Computed values

At the r²SCAN level, SiGeO₄ in P2₁/c (+0.75% biaxial strain parallel to (001)) shows a computed E_gap of 3.8 eV.

According to BLYP, β-AgBiSe₂ has a computed E_gap of 0.2 eV. When AgBiSe2 (P-3m1) is measured, the band gap is 0.6 eV (at an unstated temperature).

According to PBE, ZrZnP in P6̄2m has a computed E_gap of 0.0 eV.

According to PBE, MoFeNi2 in P4/mmm has a computed E_gap of 0.0 eV.

According to r2SCAN+rVV10, Pb2HfTiO6 in P4/mmm has a computed E_gap of 2.0 eV.

According to LDA, NaLi₂CuTiSe₄ in P4̄2m has a computed E_gap of 1.5 eV.

At the PBE0@PBE level, Sn₄S₇Se in P3m1 shows a computed E_gap of 2.0 eV.

According to r²SCAN, a sheet of MoO3 (-0.5% uniaxial strain in its plane, at right angles to a shortest lattice vector) has a computed E_gap of 2.1 eV.

At the PBE+D3(BJ) level, Sb₂O₂BrI in P4mm shows a computed E_gap of 1.2 eV.

At the HSE06@PBE level, Al₂GeSiO₇ in Cm (-2.25% biaxial strain in (001), no Poisson relaxation) shows a computed E_gap of 5.9 eV.

At the HSE06 level, TaSbO₅ in Cmcm shows a computed E_gap of 2.9 eV.

According to PBE, Al₂B₃N₄P in Imm2 (strained +1.12% in shear between [001] and [100]) has a computed E_gap of 0.9 eV.